DFT results

* α-quartz-type gallium(III) arsenate: rev-vdW-DF2 volume 13.8 Å³ per atom [lab value: volume = 13.61 Å³/atom (173 K, diffraction)]
* rock salt burnt lime [#225], on the r2SCAN+D4 structure: r²SCAN (remark: of the electrons alone, at long wavelengths) refractive index 1.88, birefringence 0.000 [lab value: refractive index = 1.837 (lime, cubic, at 589 nm)]
* cubic perovskite potassium trifluoromagnesate: LDA static dielectric constant 6.6 [lab value: static permittivity = 5.39 (single crystal, infrared reflectivity at room temperature)]
* B1 sodium fluoride: HSEsol (remark: of the electrons alone, at long wavelengths) refractive index 1.34, birefringence 0.000 [lab value: refractive index = 1.3319 (at 405 nm)]
* xenotime erbium(III) phosphate: PBEsol highest phonon at Γ with LO-TO splitting 1167 cm⁻¹
* Sr [Fm-3m]: BLYP isotropic shear modulus 6.43 GPa, isotropic Young's modulus 16.1 GPa, isotropic Poisson's ratio 0.249, elastic constant C11 13.6 GPa, elastic constant C12 9.2 GPa, elastic constant C13 9.2 GPa [lab value: shear modulus = 6.1 GPa (fcc), Young's modulus = 15.7 GPa (α (A1), 298 K), Poisson's ratio = 0.28 (fcc, polycrystal, derived from measured elastic moduli), C11 = 17 GPa (from measured phonon spectra), C12 = 12.04 GPa (from measured phonon spectra)]
* olivine dimagnesium silicate: HSE06 bulk modulus 130 GPa [lab value: bulk modulus = 129.5 GPa (forsterite)]
* potassium lead chloride [#14]: HSE06, corrected for spin-orbit coupling (remark: it relaxed far from the starting structure) calculated band gap 4.03 eV [lab value: band gap = 4.79 eV (monoclinic)]
* Zr5Ge3 (zirconium germanide) [#193]: revPBE+D3 lattice constant a 7.979 Å, lattice constant c 5.516 Å [lab value: a = 7.99 Å (Mn5Si3 type, at 31.2% Ge)]
* iridarsenite (iridium diarsenide): HSE06, corrected for spin-orbit coupling formation energy -0.64 eV per atom
* RbSc(SeO3)2 [#186]: HSE06+D3 calculated band gap 5.94 eV [lab value: optical gap = 4.9 eV (298 K, UV-vis diffuse reflectance)]
* beryllium diiodide [#142]: BEEF-vdW volume 37.3 Å³ per atom [lab value: volume = 33.01 Å³/atom (diffraction)]
* BaB6 [Pm-3m]: HSE06+D3 bulk modulus 159 GPa
* zinc blende indium monoarsenide [#216]: LDA lattice constant a 6.026 Å [lab value: a = 6.058 Å (cubic)]
* magnesium chromite [#63]: RPBE isotropic shear modulus 84.5 GPa, isotropic Young's modulus 217 GPa, isotropic Poisson's ratio 0.284, elastic constant C11 315 GPa, elastic constant C12 103 GPa, elastic constant C13 65.0 GPa
* lutetium nickel borocarbide [#139]: LAK net magnetic moment 0.00 μB per atom
* NaIn(TeO3)2 [#61]: PBEsol volume 14.8 Å³ per atom [lab value: volume = 14.96 Å³/atom (298 K, diffraction)]
* scheelite-type hafnium germanate: revPBE elastic constant C33 268 GPa, elastic constant C44 62.7 GPa, elastic constant C66 95.7 GPa
* α-germanium(II) sulfide: revPBE+D3 (remark: D3 may have made this false) volume 21.5 Å³ per atom [lab value: volume = 20.48 Å³/atom (diffraction)]
* Heusler Ru2MnGa: r²SCAN spin moment of Mn 3.02 μB
* NaCl-type barium monoselenide: PBE+D3 static dielectric constant 13.3 [lab value: static permittivity = 10.7]
* CsSmGeSe4 [#19]: optB88-vdW volume 31.6 Å³ per atom [lab value: volume = 31.04 Å³/atom (298 K, diffraction)]
* orthorhombic dicadmium stannate, on the r2SCAN structure: QSGW calculated band gap 3.36 eV
* cotunnite-type barium dibromide: r²SCAN0 calculated band gap 6.44 eV